Calculated properties

At the PET-OMat-S (machine-learned potential) level, Br6 Cs1 Mg1 Sb1 (P312) (under 6 GPa) shows a min. optical phonon freq. at Γ (imag. as negative) of -44.10 cm-1. At the PBEsol+D3(BJ) level, Ca1 Se4 Zn3 (R3m) (remark: doubtful: it includes the strain energy of another functional's geometry) shows an E_form of -0.80 eV atom⁻¹. At the HSE06 hybrid DFT level, Mo1 N6 Nb5 (P-6m2) shows a calculated E_gap of 0.00 eV. According to r2SCAN meta-GGA, RbNbSe3 (Cmc21) (+2% biaxial strain in the (001) plane, other dimensions held) has a mean distance to the closest neighbouring atom of 2.699 Å, a shortest Se nearest-neighbour distance of 2.412 Å and a longest Se bond length in the first coordination shell of 2.916 Å. According to DFT (PBEsol), Au1 Sb1 Sr2 (P4/mmm) has an E_form of -0.83 eV atom⁻¹. At the r2SCAN meta-GGA level, Al2CO (R-3m) shows a min. optical phonon freq. at Γ (imag. as negative) of 154.5 cm-1. According to r2SCAN meta-GGA, Al1 As3 In3 P1 (Pmm2) (under 1 GPa) has a min. optical phonon freq. at Γ (imag. as negative) of 47.99 cm-1. According to DFT (PBEsol), t-HfO2 (-1.2% biaxial strain parallel to (001)) has an atomic volume of 10.6 Å³ per atom. In the lab, unstrained HfO2 (P21/c) shows a volume of 11.53 Å³/atom (diffraction). At the HSE06 hybrid DFT level, Bi1 Ca2 Mg2 P2 Sb1 Sr2 (Cm) shows an E_form of -1.08 eV atom⁻¹. At the DFT (PBEsol) level, Pt5 Sn1 (C2/m) shows a near-Fermi-level density of states (DOS, window half-width ≈ 0.2 eV) of 0.744 states/eV per atom, a VRH shear modulus G of 48.96 GPa, a Hill-averaged Young's modulus of 137.8 GPa, a Poisson's ratio (Hill) of 0.407, a longitudinal wave speed c_L in a polycrystal of 4.025 km/s and a shear sound speed (polycrystalline) of 1.595 km/s. At the WC level, Fe2 Pd1 (Cmmm) shows a near-Fermi-level density of states (DOS, window half-width ≈ 0.2 eV) of 0.977 states/eV per atom, a spin polarization around the Fermi energy of -72.60 % and a largest atomic spin magnetic moment of 2.782 μ_B. At the PET-OMAD-S (machine-learned potential) level, Ga2 La1 Zn1 (R-3m) (remark: without LO-TO splitting) shows a highest optical phonon frequency at Γ of 201 cm-1.